Computed values

1. KTlAgTaSe4 (I222), on the lattice of KTlInTaSe4: TM calculated band gap 1.30 eV
2. Zr2AuAg (Pmm2): vdW-DF-cx calculated band gap 0.00 eV
3. NbBiPb₂O₆ (P4/mmm): BEEF-vdW calculated band gap 0.00 eV
4. ordered Sr₀.₇₅Ca₀.₂₅O (Pm-3m), +0.5% uniaxial strain along [001]: GGA-PBEsol calculated band gap 3.16 eV
5. PuCs₂BrCl₅ (Cm): HSE06+SOC calculated band gap 2.76 eV
6. H₄SnP₂F₂ (C2/m), -2% biaxial strain in the (001) plane: r2SCAN+D3(BJ) calculated band gap 1.76 eV
7. Cr₅Ti (C2/m), -2.4% biaxial strain in the (010) plane: TASK calculated band gap 0.00 eV
8. PbZn3TeSe3 (Pm): HSE06 hybrid DFT calculated band gap 1.68 eV
9. LiBa2AgP2 (P-6m2): GGA-PBEsol calculated band gap 0.46 eV
10. A15 GaV₃ (Pm-3n), -3% biaxial strain in the (001) plane: HSE06 hybrid DFT calculated band gap 0.00 eV [lab value: unstrained GaV3 (Pm-3n): band gap = 0 eV (a metal, no gap)]
11. wurtzite-derived Mg₂SbN₃ (Cmc2₁): evGW@r2SCAN calculated band gap 3.32 eV
12. ZnMg₂S₃ (P-3m1), on the lattice of Mg2ZnSe3: DFT-LDA calculated band gap 1.19 eV
13. AlNH₂ (P3m1), on the lattice of GaNH2: DD-RSH-CAM calculated band gap 6.93 eV
14. Sn2GeSSe5 (P3m1), +3.6% shear strain between [11-20] and [1-100]: r2SCAN meta-GGA (remark: doubtful: the gap is so narrow that the bands may be crossed or inverted) calculated band gap 0.13 eV
15. Mg4SnSe2Te3 (R3m), +2% biaxial strain in the (0001) plane: DFT-LDA calculated band gap 0.00 eV
16. In₃Y (I4/mmm): HSE06 hybrid DFT calculated band gap 0.00 eV [lab value: In3Y (L1_2, Pm-3m): band gap = 0 eV (a metal, no gap)]